First-principles data

Compound & Symmetry & System & Method & Volume [Å³/atom] & measured \\
\hline
Mg2ZnSSe2 & Cmc21 & - & MACE-MPA-0 (machine-learned potential) & 24.7 & - \\
C49 zirconium disilicide & - & at 9 gigapascals & HSE06 hybrid DFT & 15.6 & ZrSi2 (Cmcm) at ambient pressure: volume = 16.71 Å³/atom (diffraction) \\